| Formula | Space group | Case | expt. | Theory | Remark | Result |
|---|---|---|---|---|---|---|
| Mo$_3$Ta$_2$S$_5$Se$_5$ | Cm | two-dimensional structure, 1 layer | - | rev-vdW-DF2 | - | N(E) within ~0.2 eV of E$_F$ 0.416 states/eV per atom |
| PdBaP | P2$_1$3 | neutral phosphorus vacancy, 24-atom cell, from the pure elements | - | GGA-PBEsol | - | formation energy E$_f$ 2.99 eV |
| Ga$_5$In$_3$Te$_4$Se$_4$ | Pm | neutral indium-on-gallium antisite defect (next to 1 Ga and 3 Se), 32-atom cell | - | r2SCAN+D3(BJ) | - | mean outward relaxation of the nearest neighbours around the defect 0.144 Å; maximum host-atom displacement 0.155 Å |
| WMoRu5Ag | Amm2 | - | - | HSE06 | - | N(E) within ~0.4 eV of E$_F$ 0.499 states/eV per atom |
| RuRh7 | Fm-3m | - | - | HSE12 | - | N(E) within ~0.4 eV of E$_F$ 0.798 states/eV per atom |
| Pt$_3$Ir$_3$V$_2$ | P$\bar{6}$m2 | iron at the vanadium position (site 2 of 2), 1 in 6 | - | MS1 | doubtful: it includes the strain energy of another functional's geometry | energy of substitution 1.50 eV |
| SrSc2O4 | Cmcm | - | - | B3LYP | - | computed widest DOS gap near the Fermi level E$_F$ 4.803 eV; computed occupied-unoccupied gap 4.803 eV |
| Ir$_4$Fe$_5$ | I4/mmm | (110) surface plane, 11.0 Å film | - | r²SCAN | - | magnetic moment per atom 1.71 μB per atom |
| 3R β-CuCNS | - | - | band gap = 3.6 eV (beta, hexagonal (rhombohedral), powder, UV-visible absorption) | HSE12s | - | computed widest DOS gap near the Fermi level E$_F$ 3.585 eV; computed occupied-unoccupied gap 3.585 eV |
| Sb$_2$SeTe$_2$ | P2/m | two-dimensional structure, 1 layer | - | SG4 | - | ionization potential 5.00 eV |
| Mg3AgIn | Pm-3m | neutral Ag-on-In antisite, 30-atom cell, from the pure elements | - | LDA | doubtful: it includes the strain energy of another functional's geometry | formation energy E$_f$ -0.29 eV |
| YLi$_2$RbCl$_6$ | R$\bar{3}$ | neutral chlorine self-interstitial, 40-atom cell, from the pure elements | - | HSE06 | doubtful: it includes the strain energy of another functional's geometry | formation energy E$_f$ 1.04 eV |
| La$_5$P$_4$As | - | (001)-oriented film, about 11 Å thick ({110} on the underlying cubic axes), with Sc for the outermost La | - | vdW-DF-cx+U | - | work function Φ 4.47 eV |
| ScLaO$_4$ | Cm | - | - | r²SCAN | - | atomic volume 13.0 Å^3/atom |
| U$_2$SO$_3$Cl$_4$ | R3m | - | - | MS2 | doubtful: it includes the strain energy of another functional's geometry | formation energy referenced to the R$\bar{3}$m phases of UO$_2$Cl$_2$ and US$_2$Cl$_2$ 7.306 meV per atom |
| Ir$_2$HfY | P4/mmm | sodium at the hafnium position, 1 in 8 | - | r²SCAN | - | energy of substitution 2.37 eV |